First-principles data

When TiW2ZrSi4 (Pmm2) (on the lattice of TiW2NbSi4) is calculated with DFT (LDA), the average distance from each atom to its closest neighbor is 2.528 Å and the ⟨d<sub>NN</sub>⟩ (Zr site, 12-fold coordination) is 2.809 Å.

When zinc blende WN is calculated with DFT-PBE (remark: doubtful: it includes the strain energy of another functional's geometry), the ΔE (vs. P63mc phase) is 404.0 meV atom⁻¹.

We ran DFT-PBE on MnSe (#194) (fixed MnTe cell) and found that its largest atomic spin magnetic moment is 4.281 μ_B.

When TaGe (#194) (pressure 4 GPa, wurtzite (B4) input structure) is calculated with DFT-PBEsol, the V/N is 20.8 Å3/atom.

We ran DFT-PBE on Li<sub>6</sub>CSe (#187) and found that its V/N is 13.8 Å3/atom.

We ran r2SCAN+rVV10 on LaOF (#216) and found that its V/N is 15.6 Å3/atom. Experimentally, LaOF (R-3m) has a volume of 15.96 Å³/atom (diffraction).

We ran DFT-PBE on GeSi<sub>5</sub>N<sub>8</sub> (#6) (uniaxial [010] strain of +3%) and found that its longest center-to-vertex distance in the N coordination polyhedron is 1.849 Å and its ⟨ε<sub>⊥</sub>⟩ is -0.552 %.

When VS (Pnma) is calculated with MS2 (remark: doubtful: it includes the strain energy of another functional's geometry), the heat of formation is -0.97 eV atom⁻¹. Experiment gives VS (B8, P63/mmc) a formation enthalpy of -188 kJ/mol (298 K).

When WCrO<sub>6</sub> (#123) is calculated with MACE-MPA-0 (machine-learned potential), the isotropic shear modulus μ (Hill approximation) is 86.86 GPa, the polycrystalline Young's modulus (Hill) is 214.9 GPa, the second-order elastic constant C<sub>11</sub> is 420.3 GPa, the second-order elastic constant C<sub>12</sub> is 28.55 GPa, the second-order elastic constant C<sub>13</sub> is 6.41 GPa and the second-order elastic constant C<sub>33</sub> is 318.5 GPa.

We ran Stillinger-Weber (force field) on Cd<sub>4</sub>S<sub>2</sub>SeTe (#6) and found that its V/N is 27.6 Å3/atom.

When GeSi<sub>2</sub>N<sub>4</sub> (#9) (-3% [001] uniaxial strain, lateral dimensions fixed) is calculated with PBE+D3(BJ), the calculated band-gap energy is 3.52 eV.

We ran PBE0@PBE on SnPbHf<sub>2</sub>O<sub>6</sub> (#38) and found that its calculated band-gap energy is 4.02 eV.

We ran DFT-PBEsol on Pb2HfTiO6 (Amm2) (remark: without LO-TO splitting) and found that its maximum zone-center phonon frequency (no LO-TO splitting) is 790 cm-1.

When Mo<sub>4</sub>Te<sub>7</sub>S (#8) (-3% isotropic strain within the (001) plane) is calculated with DFT (LDA), the calculated direct gap E<sub>g</sub>,dir is 0.745 eV.

When RbCl (Pm-3m) (+3.6% uniaxial strain along [110]) is calculated with DFT-PBEsol (remark: without LO-TO splitting), the maximum zone-center phonon frequency (no LO-TO splitting) is 113 cm-1. Experimentally, RbCl (Fm-3m) has a highest zone-centre phonon of 118 cm⁻¹ (film, far-infrared transmission).

We ran SevenNet-0 (machine-learned potential) on Si3C (P-4m2) (remark: doubtful: it relaxed to a cell whose proportions differ from the given one's by over 8%) and found that its V/N is 14.4 Å3/atom.

When Fe<sub>6</sub>PtO<sub>8</sub> (#12) is calculated with DFT (r2SCAN), the net magnetization is 0.00 μ_B/atom.

We ran DFT-PBEsol on Zn<sub>6</sub>S<sub>5</sub>Te (#156) and found that its ρ<sub>calc</sub> is 4.569 g cm⁻³, its average distance from each atom to its closest neighbor is 2.343 Å, its a-axis lattice constant is 3.868 Å, its c is 19.08 Å and its ⟨d<sub>NN</sub>⟩ (Zn site, 4-fold coordination) is 2.378 Å.

When a sheet of InBiPBr (+4% biaxial strain in its plane) is calculated with MS2 (remark: without LO-TO splitting), the maximum zone-center phonon frequency (no LO-TO splitting) is 242 cm-1.

We ran revPBE on YTaO<sub>4</sub> (#115) (at p = 4.5 GPa) and found that its calculated direct gap E<sub>g</sub>,dir is 2.975 eV. Experimentally, YTaO4 (C2/c) at ambient pressure has a band gap of 5.0 eV (transmittance).

When CsCoCl<sub>3</sub> (#194) is calculated with DFT (LDA), the density of states within about 0.2 eV of the Fermi energy is 0.916 states/eV per atom, the spin polarization ratio near the Fermi energy is -99.77 % and the largest atomic spin magnetic moment is 2.449 μ_B. As measured, CsCoCl3 (P63/mmc) has an ordered moment of 3.11 μB (for Co, extrapolated to 0 K, by neutron diffraction, on a single crystal).

We ran PET-OMAD-S (machine-learned potential) on HfTiSi<sub>2</sub>C<sub>4</sub> (#156) (-3% isotropic strain within the (0001) plane) and found that its energy relative to the unstrained structure is 25.08 meV atom⁻¹ and its half-trace of the in-plane stress tensor (compression negative) is -11.66 GPa.

We ran DFT-PBE on Cu2ZrP2 (P-3m1) (-2.4% uniaxial strain along [0001]) and found that its density of states within about 0.2 eV of the Fermi energy is 0.130 states/eV per atom.

We ran LAK on CaCu5-type LaCo<sub>5</sub> and found that its calculated band-gap energy is 0.00 eV.